Simulation summary

We ran PET-MAD-S 1.6 (machine-learned potential) on rock-salt strontium monotelluride (at 4 GPa) and found that its volume per atom is 34 Å3/atom.
We ran non-SCC DFTB (tight binding) on beta-cristobalite silicon(IV) oxide [I4̄2d] (at 4 GPa) and found that its volume per atom is 12 Å3/atom. Measurements on SiO2 (P3221) at ambient pressure find a volume of 12.58 Å³/atom (298 K, diffraction).
When Hf₂ZrCN₂ [P3m1] is calculated with r2SCAN meta-GGA, the volume per atom is 12 Å3/atom.
When shandite-type Ni₃Pb₂Se₂ [R3̄m] is calculated with PET-OMAD-S (machine-learned potential), the bulk modulus B is 62 GPa.